* elpasolite Cs2LiYCl6 in Fm-3m: r2SCAN+rVV10 hole self-trapping energy 0.67 eV, depth of the self-trapped hole's level 2.34 eV
* LiRaPt2Al2 in No. 194: r2SCAN+rVV10 energy of formation -0.82 eV/atom
* sodium orthogermanate in No. 2: HSE theoretical band gap 4.66 eV
* Ba4Ta2O9 in No. 174: r²SCAN energy of formation -3.21 eV/atom
* A-type dipraseodymium trioxide: r²SCAN volume 15.9 Å³/atom; vs expt.: Pr2O3 (P321): volume 15.40 Å³/atom (diffraction)
* PbVO3 in No. 99: r2SCAN+U energy of formation -2.06 eV/atom
* Ba2CdAs2 in No. 115: GGA-PBE density 5.40 g/cm³, energy above competing phases 148 meV/atom, cohesive energy 2.92 eV/atom, states at Fermi level 0.06 per eV per atom
* Ca2MgSb2 in No. 62: r²SCAN density 3.84 g/cm³, energy above competing phases -12 meV/atom, cohesive energy 3.26 eV/atom
* CaPtBe(110) in No. 109: r2SCAN+rVV10 surface energy 1.25 J/m2
* ZnSb2O4 in P42/mbc: r²SCAN energy of formation -1.48 eV/atom
* Re2Os2Ir in No. 166: r²SCAN density 21.94 g/cm³, energy above competing phases 60 meV/atom, cohesive energy 7.81 eV/atom, states at Fermi level 0.55 per eV per atom
* YAlF6 in No. 166: r²SCAN energy of formation -4.02 eV/atom
* CrNiSi2 in No. 4: r²SCAN energy of formation -0.29 eV/atom
* layer of Ga17In19N36 10 nm thick containing barium impurities: VASP (PBE+U) level above the valence edge 1.027 eV, barrier to electron capture 0.00491 eV, log10 of the SRH lifetime -9.99 s, log10 of the internal quantum efficiency at 10 A/cm² -2.28 %
* zincblende zinc monoxide: HSE theoretical band gap 2.43 eV; vs expt.: band gap 3.27 eV (zinc blende)
* Cu3Au-type HfPt3, no spin: r²SCAN energy of formation -1.16 eV/atom; vs expt.: HfPt3 (P63/mmc): formation enthalpy -513 kJ/mol, or -1.33 eV/atom (298 K)